DFT results

[PBEsol+D3(BJ)] c-BN: G_VRH = 395.6 GPa, E_VRH = 888.3 GPa, elastic modulus C11 = 803.1 GPa, elastic modulus C12 = 187.0 GPa, elastic modulus C44 = 467.8 GPa [experimental value: shear modulus 405 GPa (cubic, polycrystal, 298 K), Young's modulus 850 GPa (cubic, polycrystal, bulk, 100 nm indent depth, nanoindentation), C11 820 GPa, C12 190 GPa (cubic, 298 K), C44 480 GPa (cubic)]
[MACE-MPA-0 (machine-learned potential)] CaSrSn2O6 in No. 123: G_VRH = 82.60 GPa, E_VRH = 208.4 GPa, elastic modulus C11 = 279.7 GPa, elastic modulus C12 = 79.65 GPa, elastic modulus C13 = 77.45 GPa, elastic modulus C33 = 282.8 GPa
[PET-OMat-S (machine-learned potential)] RhCo2 in No. 12: G_VRH = 90.34 GPa, E_VRH = 212.1 GPa, Poisson's ratio (Hill) = 0.174, longitudinal acoustic velocity (polycrystalline average) = 4.754 km s⁻¹, v_t (polycrystal) = 2.987 km s⁻¹, Debye temperature from elastic wave velocities = 426.8 K
[PET-OMAD-S (machine-learned potential)] 4H diamond (C) in No. 194: G_VRH = 483.7 GPa, E_VRH = 1053 GPa, elastic modulus C11 = 1102 GPa, elastic modulus C12 = 128.0 GPa, elastic modulus C13 = 42.03 GPa, elastic modulus C33 = 1212 GPa [experimental value: C (diamond, Fd-3m): shear modulus 535 GPa, Young's modulus 1000 GPa (type IIa)]